DFT results

## ThCr2Si2-type YIr2Si2
DFT-PBEsol results
volume: 16.2 Å³/atom
observed: YIr2Si2 (P4/nmm): volume 16.12 Å³/atom (293 K, diffraction)

## spinel Li2MoO4
DFT-PBEsol results
formation energy: -2.22 eV/atom
observed: Li2MoO4 (R-3): formation enthalpy -363.36 kcal/mol (298 K)